First-principles data

| compound | symmetry | system | theory | remark | result | experimental value |
|---|---|---|---|---|---|---|
| ThSnNTe2 | P4/nmm | - | r²SCAN+rVV10 | - | net moment 0.00 μB per atom | - |
| CsSrI3 (cesium strontium iodide) | No. 63 | (010) surface plane | r2SCAN | - | surface energy 0.20 J/m² | - |
| lanthanum zinc tin nitride La6ZnSnN2 | No. 225 | - | r2SCAN | - | volume 26.5 Å³ per atom | - |
| Li2O6PbTe | No. 34 | - | r²SCAN+rVV10 | - | density 6.48 g/cm³; energy above competing phases -6 meV/atom; cohesive energy 4.10 eV/atom | - |
| GeS2 (germanium disulfide) | No. 199 | - | r²SCAN+rVV10 | - | volume 29.7 Å³ per atom | GeS2 (I-42d): volume 22.88 Å³/atom (diffraction) |
| Li2Mg2W2O9 | P3c1 | pair: Li Mg | a learned potential | - | cost of the cheapest exchange of two atoms by a learned potential, in cells that it relaxed and DFT didn't -0.25 eV; height of the lowest other order in the smallest cells, or in any if it lies clearly below the crystal, by a learned potential, in cells that it relaxed and DFT didn't -7 meV per atom | - |
| CaNiO7P2 | No. 2 | - | r²SCAN+U | - | bulk modulus 87 GPa | - |
| lithium manganese antimonide LiMn3Sb2 | No. 129 | - | r2SCAN | - | net moment 0.74 μB per atom | - |
| Ac3AsS3(02-21) | No. 161 | - | r2SCAN | may be polar | surface energy 0.80 J/m² | - |
| aluminum iridium telluride AlIrTe4 | No. 10 | - | r²SCAN+D4 | - | volume 25.5 Å³ per atom | - |
| Dy12O41Si10Ti2 | No. 12 | - | HSE06 | 4f levels left out | calculated band gap 4.62 eV | - |
| barium ruthenium silicide BaRu2Si2 | No. 70 | (111) surface plane | r2SCAN | - | work function 2.82 eV | - |
| BaTcO3 | Pm-3m | (211) surface | r2SCAN | - | surface energy 1.48 J/m² | - |
| strontium tin oxide Sr6Sn2O | No. 14 | - | r2SCAN | - | net moment 0.00 μB per atom | - |
| barium gallium selenide BaGa2Se4 | No. 66 | - | HSE06 | - | calculated band gap 2.85 eV | - |
| Zr13Pd11Cu2Pb13 | R3 | - | r2SCAN | - | energy of formation -0.55 eV per atom | - |